Bi2Rb2O5 (P1, No. 1) by DFT-PBEsol (remark: doubtful: the cells may differ in a second way, such as a distortion that only some of them made, so their differences needn't come from the stated change) => static relative permittivity 10.9
AlCd2CuS4 (I-4, No. 82) by DFT-PBEsol (remark: doubtful) => static relative permittivity 9.8
AuAgBa4O4F2 (C2/m, No. 12) by DFT-PBEsol => static relative permittivity 12.9
ZnAgPO4 (I-4, No. 82) by DFT-PBEsol => static relative permittivity 7.2
phenacite-type WLi2O4 by DFT-PBEsol => static relative permittivity 5.2; vs expt.: static permittivity 5.5 (polycrystal, microwave measurement at 15.7 GHz)
SrMgO2 (P3121) by DFT-PBEsol => static relative permittivity 12.8
Al2Ga5N7 (Imm2, No. 44) by DFT-PBEsol => static relative permittivity 9.9
IrLiCs2Br6 (P-3m1, No. 164) by DFT-PBEsol => static relative permittivity 7.6
ScNa2SbS4 (P2/m, No. 10) by DFT-PBEsol => static relative permittivity 25.8
CaPdO3 (P6322) by DFT-PBEsol => static relative permittivity 10.7
Ga2Al3As3Sb2 (I-4m2) by DFT-PBEsol (remark: doubtful) => static relative permittivity 14.9
Zr2HfMg3N6 (C2/m, No. 12) by DFT-PBEsol => static relative permittivity 45.7
HfSc2SiO7 (Cm, No. 8) by r²SCAN+D3(BJ)-ATM => static relative permittivity 11.0
Ag3ScAl2O6 (C2/m) by PBEsol+D3(BJ) => static relative permittivity 12.1
NaRhSe2 (R-3m) by DFT-PBEsol (remark: doubtful) => static relative permittivity 18.8
rock salt SrSe (Fm-3m, No. 225) by DFT-PBEsol => static relative permittivity 11.5; vs expt.: static permittivity 8.5
AlAgSSe (Cc, No. 9) by DFT-PBEsol => static relative permittivity 9.0
β-Zn3As2O6 by DFT-r2SCAN => static relative permittivity 7.2
Ba2CPNBr2 (Cm, No. 8) by DFT-PBEsol => static relative permittivity 9.3
CaSrSeS3 (Aem2, No. 39) by DFT-PBEsol (remark: doubtful) => static relative permittivity 11.3
ScInAl2N4 (R-3m) by r²SCAN+D3(BJ) => static relative permittivity 27.4
ZrAg2Cl6 (R-3, No. 148) by DFT-PBEsol => static relative permittivity 11.5
K2O6IBr (R3m, No. 160) by DFT-PBEsol => static relative permittivity 8.5
KClF6 (R-3, No. 148) by DFT-PBEsol => static relative permittivity 10.8